Simulation summary

rhombohedral InAg3O2 (R-3m) by SevenNet-0 (machine-learned potential) -> atomic volume 18.5 Å³ per atom
IrO2 (Pa-3) by DFT-PBEsol -> atomic volume 9.6 Å³ per atom [lab value: IrO2 (P42/mnm): volume 10.68 Å³/atom (diffraction)]
Mn2WO6 (Cmce) by PBE+U -> atomic volume 11.5 Å³ per atom
rock-salt TiN, +1% uniaxial strain along [110] by GFN1-xTB (tight binding) -> atomic volume 9.2 Å³ per atom [lab value: unstrained TiN (Fm-3m): volume 9.51 Å³/atom (diffraction)]
rhombohedral In4S3Se3 (R32), -3.6% biaxial strain in the (10-10) plane by DFT-PBE -> atomic volume 24.1 Å³ per atom
tetragonal SrGd2FeS5 (I4/mcm) by PBE+U -> atomic volume 21.9 Å³ per atom
monoclinic Ga3AlN4 (Pm) by SevenNet-l3i5 (machine-learned potential) -> atomic volume 11.4 Å³ per atom
orthorhombic SnSe2 (Ibam) by r2SCAN+D3(BJ) -> atomic volume 32.8 Å³ per atom [lab value: SnSe2 (P-3m1): volume 25.64 Å³/atom (diffraction)]
tetragonal GeBiSbS4 (I-4m2) by DFT-PBEsol -> atomic volume 23.1 Å³ per atom
rhombohedral CsGeCl3, -0.75% biaxial strain in the (0001) plane by WC -> atomic volume 28.8 Å³ per atom
hexagonal Dy8MnGa3 (P6_3mc) by DFT-PBE -> atomic volume 25.2 Å³ per atom
monoclinic InGa3As2Sb2 (Pm) by DFT-PBEsol -> atomic volume 26.9 Å³ per atom
orthorhombic MgS3 (Pmm2) by DFT-PBEsol (remark: doubtful: the k-mesh, or the interpolation on it, may be too coarse) -> atomic volume 18.1 Å³ per atom
orthorhombic PtPdSn8 (C222), +2% uniaxial strain along [100] by DFT-PBE -> atomic volume 25.0 Å³ per atom
rock-salt CsF (Fm-3m) by DFT-PBE -> atomic volume 28.6 Å³ per atom [lab value: volume 27.11 Å³/atom (diffraction)]
Zr4InAlN2 (P-6m2), -2% biaxial strain in the (0001) plane by PET-OMAD-S (machine-learned potential) -> atomic volume 16.1 Å³ per atom
2H-GaSb, +3.6% biaxial strain in the (0001) plane by DFT-PBE -> atomic volume 31.8 Å³ per atom
orthorhombic YSc3AlInN6 (Pmm2), -1.6% uniaxial strain along [100] by DFT-PBEsol -> atomic volume 11.5 Å³ per atom
rock-salt BN by non-SCC DFTB (tight binding) -> atomic volume 7.0 Å³ per atom [lab value: BN (F-43m): volume 5.91 Å³/atom (diffraction)]
rhombohedral TlAuNAs (R3m), at 3 GPa by MACE-MPA-0 (machine-learned potential) (remark: doubtful: it relaxed to a cell whose proportions differ from the given one's by over 8%) -> atomic volume 20.4 Å³ per atom
monoclinic Ag2PbSnS4 (C2/m) by DFT-PBEsol -> atomic volume 20.2 Å³ per atom
monoclinic TaNbMo2Ir4Si4 (Pm), -1.6% biaxial strain in the (001) plane by DFT-PBEsol -> atomic volume 14.0 Å³ per atom
ε-Cu3Sn (Pmmn), +0.75% biaxial strain in the (001) plane by DFT (LDA) -> atomic volume 13.5 Å³ per atom [lab value: unstrained Cu3Sn (Pmmn): volume 14.05 Å³/atom (diffraction)]
orthorhombic TiZrO4 (Cmmm) by SevenNet-0 (machine-learned potential) -> atomic volume 12.0 Å³ per atom